hybrid DFT (HSE06) predicts that a neutral Sn vacancy in WTiSn2S8 [C2/m] (24-atom cell) has an electronic DOS in a window of about ±0.4 eV centered on the Fermi energy of 0.246 states/eV per atom.
hybrid DFT (HSE06) predicts that In substituting for Al ($\mathrm{In_{Al}}$) (next to 4 As) in orthorhombic GaAl$_3$PAs$_3$ [Amm2, No. 38] (1 in every 18 substituted) has a calculated width of the largest electronic gap close to E$_F$ of 1.931 eV and a calculated E$_{gap}$ (HOMO-LUMO) of 1.931 eV.
DFT (PBEsol) gives YPdAs [Pnma] a formation enthalpy of -1.25 eV/atom.
DFT (PBEsol) predicts that cubic LaU$_3$As$_4$ [Pm-3m, No. 221] has a volumetric mass density of 9.851 g/cm^3, a nearest-neighbor distance averaged over all atoms of 2.896 Å, a lattice constant a of 5.792 Å, an average nearest-neighbor distance around U (CN = 6) of 2.896 Å and an average nearest-neighbor distance around La (CN = 6) of 2.896 Å.
N12 gives a (001) slab of tetragonal RhAg$_8$ [I4/mmm, No. 139] (6.1 Å slab) (remark: doubtful) an electronic DOS in a window of about ±0.2 eV centered on the Fermi energy of 0.355 states/eV per atom.
DFT (PBEsol) predicts that Tb2Co2I [P63/mmc] has an electronic DOS in a window of about ±0.4 eV centered on the Fermi energy of 3.185 states/eV per atom, a degree of spin polarisation around E$_F$ of -77.29 % and a maximum atom-resolved spin moment of 5.855 μ_B.
PBEsol+SOC gives a (110) slab of cubic WCr$_3$ [Fm-3m, No. 225] (6.2 Å slab) (remark: doubtful) a net magnetic moment μ of 0.00 Bohr magnetons per atom.
hybrid DFT (HSE06) predicts that a neutral Cd-on-Te antisite ($\mathrm{Cd_{Te}}$) (site 4 of 6) in triclinic BeCd$_3$Zn$_2$Te$_6$ [P1, No. 1] (periodic cell with 24 atoms) has a calculated width of the largest electronic gap close to E$_F$ of 0.449 eV and a calculated E$_{gap}$ (HOMO-LUMO) of 0.000 eV.
DFT (PBEsol) predicts that Si substituting for N ($\mathrm{Si_{N}}$) (site 2 of 2) in monoclinic Y$_5$ScN$_6$ [C2/m, No. 12] (1 in every 24 substituted) has a substitution energy E$_{sub}$ of 5.82 eV.
rev-vdW-DF2 predicts that Hg substituting for Tl ($\mathrm{Hg_{Tl}}$) in tetragonal Ba$_2$TlNbO$_6$ [I4/m, No. 87] (1 in every 4 substituted) (remark: doubtful: it includes the strain energy of another functional's geometry) has a substitution energy E$_{sub}$ of 2.07 eV.
DFT (r2SCAN) predicts that monoclinic Mg$_2$Al$_3$GaGe$_2$N$_8$ [Cm, No. 8] (remark: doubtful) has a hole effective mass (harmonic mean over directions) of 0.937 m0.
DFT (PBEsol) gives a (001) slab of monoclinic ScAu$_8$Ga$_2$ [C2/m, No. 12] (19.4 Å slab) an E$_{surf}$ of 0.94 J/m².
DFT (LDA) predicts that Si substituting for C (next to 3 Nb and 3 V) in TaNb4VC3 [P3m1] (1 in 12) (remark: doubtful: it includes the strain energy of another functional's geometry) has a substitution energy E$_{sub}$ of 2.53 eV.
r2SCAN+rVV10 predicts that a neutral vacancy on the Ga sublattice ($\mathrm{V_{Ga}}$) (9-fold site) in tetragonal CaNiGa$_6$ [P4/mmm, No. 123] (periodic cell with 32 atoms) has an electronic DOS in a window of about ±0.4 eV centered on the Fermi energy of 0.290 states/eV per atom.
hybrid DFT (HSE06) gives the (100) surface of TiCu3 [Pmmn] (4.3 Å film) a work function Φ of 4.15 eV.
MACE-MPA-0 (machine-learned potential) predicts that a neutral vacancy on the C sublattice ($\mathrm{v_{C}}$) (site 1 of 2) in triclinic V$_8$GaC$_4$ [P-1, No. 2] (26-atom cell, chemical potentials of the pure elements) has an E$_{form}$ of 2.13 eV.
DFT (PBEsol) gives monoclinic Sc$_6$SbSe$_5$ [C2/m, No. 12] a V/N of 20.5 A^3/atom.
mBEEF predicts that a neutral vacancy on the In sublattice ($\mathrm{V_{In}}$) (site 1 of 2) in trigonal Mg$_7$In$_4$Sn [P-3m1, No. 164] (48-atom cell, chemical potentials of the pure elements) (remark: doubtful: it includes the strain energy of another functional's geometry) has an E$_{form}$ of 1.12 eV.
HSE06+D3(BJ) predicts that Mo3ReS7Te [Pm] has a maximum atom-resolved spin moment of 0.544 μ_B.
PET-OMAD-S (machine-learned potential) gives orthorhombic Pd$_3$Mg [Fmmm, No. 69] a modulus of rigidity (Hill average) of 52.62 GPa, a Hill Young's modulus E$_H$ of 141.9 GPa, a Poisson's ratio ν$_H$ in the Hill approximation of 0.348, an aggregate compressional wave velocity V$_P$ of 4.869 km/s, a transverse sound velocity v$_t$ of the polycrystalline aggregate of 2.348 km/s and a Debye temperature (elastic) of 319.0 K.
rev-vdW-DF2 predicts that a neutral vacancy on the Rh sublattice ($\mathrm{V_{Rh}}$) in tetragonal Ir$_2$RhAl$_3$ [P4/mmm, No. 123] (24-atom cell, chemical potentials of the pure elements) (remark: doubtful: it includes the strain energy of another functional's geometry) has an E$_{form}$ of 2.04 eV.
r2SCAN+D3(BJ) gives trigonal Nb$_3$W$_9$S$_{17}$ClTe$_6$ [P31m, No. 157] a lattice constant a of 5.700 Å and a length of lattice vector c of 25.22 Å.
DFT (PBEsol) gives the (100) surface of Y3Pd2 [P4/mbm] (15.4 Å film) an electronic DOS in a window of about ±0.2 eV centered on the Fermi energy of 0.977 states/eV per atom.
DFT (PBEsol) predicts that a (110) slab of tetragonal Ag$_3$Cu$_2$ [P4mm, No. 99] (4.0 Å slab) (remark: doubtful) has a work function Φ of 4.65 eV.
r2SCAN+SOC predicts that Sn substituting for Al ($\mathrm{Sn_{Al}}$) in rhombohedral La$_2$PtAl$_3$ [R-3m, No. 166] (1 in every 12 substituted) has an electronic DOS in a window of about ±0.4 eV centered on the Fermi energy of 0.543 states/eV per atom.
r2SCAN-L gives tetragonal TiPdNi$_2$Ge$_2$ [P4mm, No. 99] an electronic DOS in a window of about ±0.4 eV centered on the Fermi energy of 0.816 states/eV per atom, a degree of spin polarisation around E$_F$ of -10.15 % and a maximum atom-resolved spin moment of 0.303 μ_B.
hybrid DFT (HSE06) predicts that AgAl7 [R-3m] has a calculated band gap of 0.00 eV.
hybrid DFT (HSE06) predicts that Cu2HgGeS3Se [Cm] has a calculated lowest direct band-gap energy E$_{dir}$ of 1.014 eV.
hybrid DFT (HSE06) predicts that cubic CmAs [Fm-3m, No. 225] has an electronic DOS in a window of about ±0.2 eV centered on the Fermi energy of 0.079 states/eV per atom, a degree of spin polarisation around E$_F$ of 65.30 % and a maximum atom-resolved spin moment of 6.812 μ_B.
EV93 gives Mn substituting for Sn ($\mathrm{Mn_{Sn}}$) in tetragonal Cu$_2$ZnSnS$_4$ [I-42m, No. 121] (1 in every 4 substituted) a total spin moment m$_s$ of the cell of 3.024 μ_B and a maximum atom-resolved spin moment of 3.780 μ_B.
DFT (PBEsol) gives tetragonal CaNi$_4$Si$_6$ [I-42m, No. 121] a V/N of 13.9 A^3/atom.
hybrid DFT (HSE06) gives orthorhombic GaTaO$_4$ [Pbcn, No. 60] a calculated band gap of 4.67 eV. In the lab, GaTaO4 (P2/c) shows a band gap of 4.61 eV (powder, diffuse reflectance).